{"compound": "ScSr2TaO6", "space_group": "Pmm2", "method": "MACE-MPA-0 (machine-learned potential)", "remark": "without LO-TO splitting", "highest phonon wavenumber at q = 0 (without LO–TO splitting) [cm-1]": 786}
{"compound": "cristobalite-type aluminum orthophosphate", "space_group": "#82", "method": "PW91", "calculated bandgap [eV]": 5.79, "experiment": "AlPO4 (phase not stated): optical gap = 8.1 eV"}
{"compound": "Na4Br3Cl", "space_group": "#221", "system": "under 1 GPa pressure", "method": "BLYP", "calculated direct gap Eg,dir [eV]": 4.448}
{"compound": "AlTaO4", "space_group": "P-6m2", "method": "PBE+D3(BJ)", "heat of formation [eV per atom]": -2.02}
{"compound": "Zn5CdS6", "space_group": "#156", "system": "(0001) biaxial strain, ε = +3%", "method": "Stillinger-Weber (force field)", "E_strained − E_unstrained [meV per atom]": 15.53, "average of the two in-plane principal stresses (tension taken as positive) [GPa]": 4.184}
{"compound": "germanium-III", "method": "AM05", "mean atomic volume [Å³ per atom]": 20.7, "experiment": "volume = 20.45 Å³/atom (diffraction)"}
{"compound": "AlInCu", "space_group": "#69", "method": "LDA", "mean atomic volume [Å³ per atom]": 16.5}
{"compound": "GdN (gadolinium(III) nitride)", "space_group": "#225", "system": "(110) biaxial strain, ε = +0.5%", "method": "PBE", "mean atomic volume [Å³ per atom]": 15.6, "experiment": "unstrained GdN (Fm-3m): volume = 15.62 Å³/atom (diffraction)"}
{"compound": "NiCoFe14", "space_group": "#65", "method": "MACE-MPA-0 (machine-learned potential)", "B0 [GPa]": 200}
{"compound": "MoWCd2O8", "space_group": "#3", "system": "uniaxial [001] strain of -1.2%", "method": "MACE-MPA-0 (machine-learned potential)", "E_strained − E_unstrained [meV per atom]": 0.801, "σ (uniaxial, tension positive) [GPa]": -1.569}
{"compound": "Co4C2AsCl", "space_group": "#187", "method": "LDA", "remark": "doubtful: it includes the strain energy of another functional's geometry", "heat of formation [eV per atom]": 0.05}
{"compound": "MoWSe2Te2", "space_group": "#6", "system": "uniaxial [100] strain of -1%", "method": "TPSS", "calculated bandgap [eV]": 0.00}